With r²SCAN, we obtain for HfMn2Nb (P4/mmm) a volume of 15 Å³/atom.
With PBEsol, we obtain for Ti4O2PSe (P-6m2) a formation energy of -1.8 eV/atom.
Calculations on CuMo2Ti (F-43m) with PBEsol yield an elastic Debye temperature of 295.4 K.
Calculations on GaHf2N (P63/mmc) (+1.5% uniaxial strain along [1-100], other dimensions held) with r²SCAN (remark: doubtful) yield a density of states within about 0.2 eV of the Fermi level of 0.292 states/eV per atom.
With r²SCAN, we obtain for Br2Li5N (Immm) (at 4 GPa) a lattice constant a of 3.802 Å, a lattice constant b of 5.771 Å, a lattice constant c of 11.16 Å, a density of 2.828 g/cm³, a mean distance to the nearest neighbour of 2.043 Å and a shortest distance from N to its first shell of neighbours of 1.869 Å. Measurements on Br2Li5N (Immm) find a = 6.024, b = 11.796, c = 3.907 Å (powder X-ray diffraction, on the paper's own axes).
With PBEsol, we obtain for CoAuBi3 (P21/m) (+1% biaxial strain in the (001) plane) (remark: without LO-TO splitting) a highest zone-center phonon of 233 cm-1.
With PBEsol, we obtain for Ge4MoNbTi6 (C2/m) an elastic Debye temperature of 410.3 K.
With MN15, we obtain for Zr2N2O (I4/mmm) a calculated smallest direct gap of 4.771 eV.
With MACE-MPA-0 (machine-learned potential), we obtain for AlB2Ga2Sb5 (Cm) a formation energy of 0.2 eV/atom.
Calculations on AuBa2CuP2 (P-6m2) with PET-OMat-S (machine-learned potential) yield a lowest optical phonon at the zone centre (negative if imaginary) of 63.97 cm⁻¹.
With PBEsol, we obtain for Co3RuSr8 (Pm-3m) (on the lattice of Sr8RuIr3) (remark: without LO-TO splitting) a highest zone-center phonon of 139 cm-1.
Calculations on CaSe6Sr (P-4) with PBEsol yield a bulk modulus of 43 GPa.
Calculations on CuHfPdSi2 (I-4m2) with PBEsol yield a bulk modulus of 174 GPa.
With LAK, we obtain for Ba2H8PdPt (C2/m) (remark: doubtful: it includes the strain energy of another functional's geometry) a formation energy of -0.6 eV/atom.
Calculations on La3MgO (Pm-3m) with PET-OMAD-S (machine-learned potential) yield a volume of 26 Å³/atom.
With r²SCAN, we obtain for Ge2Si (I41/amd) (+2% biaxial strain in the (110) plane, other dimensions held) a calculated smallest direct gap of 0.711 eV.
Calculations on Au2Rb2S3Se (Amm2) with WC yield an electron effective mass of 0.69 m_e.
With r²SCAN, we obtain for As2Ga3N (I-4m2) (remark: doubtful: the result may have an error that comes from the set-up or the analysis) a longest distance from Ga to its first shell of neighbours of 2.389 Å.
Calculations on Al2AsIn2P3 (R3m) with DD-RSH-CAM yield a calculated smallest direct gap of 1.774 eV.
With HSE06, we obtain for Pb4SSe2Te (R3m) (at 3 GPa) a lattice constant a of 4.310 Å, a lattice constant c of 42.22 Å, a density of 8.411 g/cm³, a mean distance to the nearest neighbour of 3.020 Å, a shortest distance from S to its first shell of neighbours of 2.957 Å and a longest distance from S to its first shell of neighbours of 2.962 Å.
With r²SCAN, we obtain for Ni7Ru (Fm-3m) a lowest optical phonon at the zone centre (negative if imaginary) of 121.8 cm⁻¹.
With MACE-MPA-0 (machine-learned potential), we obtain for I3RbV (P63/mmc) (on the lattice of CsVI3) (remark: without LO-TO splitting) a highest zone-center phonon of 215 cm-1.
With r²SCAN, we obtain for GeSi2Sn2 (R3m) (-2.4% uniaxial strain along [0001], other dimensions held) a mean distance to the nearest neighbour of 2.482 Å, a shortest distance from Ge to its first shell of neighbours of 2.361 Å and a longest distance from Ge to its first shell of neighbours of 2.590 Å.
Calculations on LiCd2GaTe4 (I-42m) with HSE06 yield a volume of 33 Å³/atom.
Calculations on Cd3SeTe5Zn3 (P3m1) with PBEsol yield a lowest optical phonon at the zone centre (negative if imaginary) of 20.17 cm⁻¹.
With PBEsol, we obtain for AgIrS2 (P-3m1) (on the lattice of NaIrS2) (remark: doubtful) a mean electronic relative permittivity of 21.36 and a long-wavelength refractive index (mean over directions) of 4.622.
With r²SCAN, we obtain for Ca2LaO6Ta (C2/m) a mean distance from the Ca site to its 5 nearest neighbours of 2.384 Å.
Calculations on 1T-ZrTe2 (P-3m1) (+4.5% uniaxial strain along [1-100]) with r2SCAN+D3(BJ) yield a lowest optical phonon at the zone centre (negative if imaginary) of 103.4 cm⁻¹.
Calculations on Sc6O (P-31m) (-4.5% uniaxial strain along [0001], other dimensions held) with r2SCAN-L yield a density of states within about 0.2 eV of the Fermi level of 1.373 states/eV per atom, an energy relative to the unstrained cell of 20.94 meV/atom and a uniaxial stress, positive in tension of -6.779 GPa.
With PET-OMat-S (machine-learned potential), we obtain for Co3Y2Zn (R-3m) an elastic constant C44 of 25.50 GPa, a Poisson's ratio (Hill average) of 0.367, a longitudinal speed of sound in a polycrystal of 4.207 km/s, a transverse speed of sound in a polycrystal of 1.931 km/s and an elastic Debye temperature of 257.1 K.
Calculations on CaGe (Cmcm) with MACE-MPA-0 (machine-learned potential) yield a highest zone-centre vibration of the computed cell of 210.9 cm⁻¹.
With HSE06, we obtain for CdSe4TeZn4 (Imm2) (at 1.5 GPa) a calculated smallest direct gap of 1.718 eV.